Computed values

r2SCAN run on orthorhombic sodium nitride in Pnma, orthorhombic finished: V/N = 18 Å3/atom; vs measured: Na3N (Pm-3m): volume 26.37 Å³/atom (293 K, diffraction)
r2SCAN+rVV10 run on Ba3Ir in Cmcm, (011) surface finished: specific surface energy = 0.3 J m-2
HSE06+D3 run on monoclinic trifluorosulfonium tetrafluoroborate in Cc, monoclinic finished: calculated electronic band gap = 7.7 eV
HSE06+D3 run on triclinic Se4S2O6F2 in P-1, triclinic finished: calculated electronic band gap = 1.8 eV
r2SCAN+rVV10 run on monoclinic Sn7BaS8 in Cm, monoclinic, temperature: 300 finished: lattice thermal conductivity along [001] at 300 K obtained by solving the BTE with r2SCAN force constants = 0.78 W m-1 K-1
r2SCAN+rVV10 run on Sr4Bi2Te in I-42d finished: compression modulus = 34 GPa
r2SCAN run on rhombohedral Cd4CeBa4LiP7 in R3m, rhombohedral finished: V/N = 26 Å3/atom
r2SCAN run on monoclinic TaTiLa2O3N3 in Pc, monoclinic finished: formation energy = -2.6 eV atom⁻¹
r2SCAN run on tetragonal In2Cd3Si2P4S4 in P-4, tetragonal finished: modulus of rigidity = 26 GPa, modulus of elasticity in tension = 67 GPa
Boltzmann equation in r2SCAN run on orthorhombic Be2B2O5 in Imm2, orthorhombic, temperature: 300 finished: average lattice thermal conductivity at 300 K from the Boltzmann transport equation with r2SCAN = 80.01 W m-1 K-1, lattice thermal conductivity along the least conductive direction at 300 K (r2SCAN) = 45.83 W m-1 K-1, lattice thermal conductivity anisotropy κ_max/κ_min at 300 K (r2SCAN) = 3.1, mean relative phonon linewidth at 300 K (r2SCAN) = 0.5 %, wave-like tunneling fraction of the lattice thermal conductivity at 300 K from the Boltzmann transport equation with r2SCAN = 0.50 %
derived from AMSET without the carriers' screening of phonons (r2SCAN's bands fitted to HSE06's, with spin-orbit coupling), and from the phonons' Boltzmann equation (r2SCAN) run on monoclinic Zn2MgSb3 in P21/c, monoclinic, temperature: 300 finished: maximum p-type thermoelectric figure of merit at 600 K (κL scaled from 300 K) = 1.30
r2SCAN run on cubic BiCuPdMg in F-43m, cubic finished: formation energy = -0.1 eV atom⁻¹
r2SCAN run on orthorhombic IST in Immm, orthorhombic finished: formation energy = -0.3 eV atom⁻¹
r2SCAN run on Ba2ScGaO5 in Imma finished: net spin moment = 0.0 Bohr magnetons per atom
HSE06 run on MgIn2S4 in Fd-3m finished: calculated electronic band gap = 2.8 eV
Boltzmann equation in r2SCAN run on triclinic Re2Mo10ThPbSe4S12 in P-1, triclinic, temperature: 300 finished: average κL (r2SCAN, 300 K) = 1.25 W m-1 K-1, minimum over directions of the lattice thermal conductivity κl at 300 K from r2SCAN Boltzmann transport = 0.92 W m-1 K-1, highest-to-lowest directional ratio of lattice thermal conductivity κl at 300 K obtained by solving the BTE with r2SCAN force constants = 1.75, mean relative phonon linewidth at 300 K (r2SCAN) = 1.3 %, wave-like tunneling fraction of the lattice thermal conductivity at 300 K from the Boltzmann transport equation with r2SCAN = 10.88 %